Computed values

AsBe$_2$CaP in I4mm, #107 by rSCAN (remark: doubtful: it includes the strain energy of another functional's geometry) => E$_{form}$ -0.74 eV/atom
YAlO3 in Pnma, -2.4% biaxial strain in the (001) plane, other dimensions held by GGA-PBEsol => lowest zone-centre optic mode frequency (negative when imaginary) 136.4 cm⁻¹, average high-frequency dielectric constant 4.172, orientationally averaged refractive index in the long-wavelength limit 2.043; vs expt.: unstrained YAlO3 (Pnma): refractive index 1.95; unstrained YAlO3 (orthorhombic distorted perovskite (Pbnm), Pnma): electronic permittivity 3.7 (single crystal, along c, 300 K, spectroscopic ellipsometry)
Sb$_3$ScSeTe$_5$ in Pm, #6 by rVV10 => lowest zone-centre optic mode frequency (negative when imaginary) 41.03 cm⁻¹
Ga$_2$Ni$_4$ScZr in P$\bar{6}$m2, #187, at the lattice parameters of LaZrNi$_4$Ga$_2$ by GGA-PBEsol => bulk resistivity at room temperature 32.1 μΩ·cm